## triclinic C18H16N2O4 in P-1, #2, -1% biaxial strain in the (100) plane
PBEsol0 results
calculated band gap: 4.21 eV

## monoclinic C4H7I2NS2 in Cc, #9, +0.8% uniaxial strain along [010]
r²SCAN-L results
calculated E_g^dir: 2.327 eV

## LaCu2AsP in Cmmm
LDA results
average DOS within approximately ±0.4 eV of the Fermi level: 0.371 states/eV per atom

## CaYSe2 in R-3m, +1.5% biaxial strain in the (0001) plane
LDA results
average DOS within approximately ±0.2 eV of the Fermi level: 0.366 states/eV per atom
Fermi-surface average of v_F: 6.393 10⁵ m/s
E_strained − E_unstrained: 3.533 meV per atom
mean in-plane stress σ_∥ (positive = tensile): 1.635 GPa

## orthorhombic La2Ni2Au in Cmmm, #65
r2SCAN results
volume per atom: 21.4 Å^3/atom

## tetragonal NiAg4 in I4/mmm, #139
EAM (force field) results
VRH shear modulus G: 34.61 GPa
modulus of elasticity (Hill average): 93.93 GPa
c11: 171.9 GPa
c12: 65.09 GPa
c13: 96.43 GPa
c33: 125.8 GPa

## rhombohedral In2Pb3S3Te3 in R3m, #160
HSEsol results
average DOS within approximately ±0.4 eV of the Fermi level: 0.214 states/eV per atom

## cubic Ti6InBi in Pm-3, #200
LDA results
average DOS within approximately ±0.2 eV of the Fermi level: 1.702 states/eV per atom

## rhombohedral TaTiCo3Cu in R3m, #160, +2.4% uniaxial strain along [0001], other dimensions held
HISS+SOC results
average DOS within approximately ±0.2 eV of the Fermi level: 0.570 states/eV per atom
E_strained − E_unstrained: 8.282 meV per atom
uniaxial stress (+ tensile, − compressive): 8.548 GPa

## Mg2Ge3ZnS6 in P2/m, at 9 GPa
r2SCAN results
a-axis lattice constant: 6.242 angstrom
lattice constant b: 3.610 angstrom
lattice parameter c: 8.845 angstrom
calculated density: 4.368 g/cm^3
mean distance to the closest neighbouring atom: 2.540 angstrom
d_min(S–first shell): 2.531 angstrom

## tetragonal La2Ni4InSi3 in P-4m2, #115
LDA results
remark: doubtful: it includes the strain energy of another functional's geometry
formation enthalpy: -0.68 eV atom⁻¹

## NaAgCdSeS in P3m1, +3% uniaxial strain along [1-100]
r2SCAN results
remark: doubtful
maximum distance from Ag to its first-shell neighbors: 3.193 angstrom

## tetragonal BaMg2LaFe in P4/mmm, #123
PBEsol results
average DOS within approximately ±0.2 eV of the Fermi level: 0.924 states/eV per atom
VRH shear modulus G: 22.82 GPa
modulus of elasticity (Hill average): 57.03 GPa
c11: 75.18 GPa
c12: 2.80 GPa
c13: 19.97 GPa

## monoclinic CoNiCu4Al4 in Cm, #8, at 4.5 GPa
PBEsol results
average DOS within approximately ±0.2 eV of the Fermi level: 0.527 states/eV per atom

## cubic NpAl3 in Pm-3m, #221
HSE06 results
remark: not the ground state; doubtful
frequency of the lowest Γ-point optical mode (negative values denote imaginary frequencies): 177.9 1/cm

## tetragonal Ce2Ir3PdSi4 in P-4m2, #115
PBEsol+U results
average DOS within approximately ±0.2 eV of the Fermi level: 1.044 states/eV per atom
near-E_F spin polarization: 12.93 %
highest spin moment of any atom: 0.302 Bohr magnetons

## tetragonal Ti4MoRu3 in P4/mmm, #123
PBEsol results
average DOS within approximately ±0.2 eV of the Fermi level: 0.618 states/eV per atom

## triclinic Cu2HgSiS2TeSe in P1, #1
PBEsol results
volume per atom: 21.6 Å^3/atom

## C54 TiGe2 in Fddd, #70, +1% biaxial strain in the (010) plane, other dimensions held
WC results
average DOS within approximately ±0.2 eV of the Fermi level: 0.381 states/eV per atom

## Cd4HgSe2Te3 in R3m, +3.6% uniaxial strain along [11-20], other dimensions held
HSE06 results
calculated E_g^dir: 0.625 eV
E_strained − E_unstrained: 8.066 meV per atom
uniaxial stress (+ tensile, − compressive): 2.321 GPa

## monoclinic SiO2 in P2_1/c, #14, -2% biaxial strain in the (001) plane
PBEsol results
remark: without LO-TO splitting
highest phonon wavenumber at q = 0 (without LO–TO splitting): 1241 1/cm
experiment: unstrained SiO2 (rutile (stishovite), P42/mnm): highest zone-centre phonon 967 cm⁻¹ (Raman scattering)

## tetragonal Pu2SOH2 in P-4m2, #115
PBEsol results
volume per atom: 15.0 Å^3/atom

## monoclinic Sr2Ca3Pt2 in C2/m, #12
PET-OMat-S (machine-learned potential) results
volume per atom: 31.6 Å^3/atom

## monoclinic Ag2Co8Ni in C2/m, #12
r2SCAN results
volume per atom: 12.0 Å^3/atom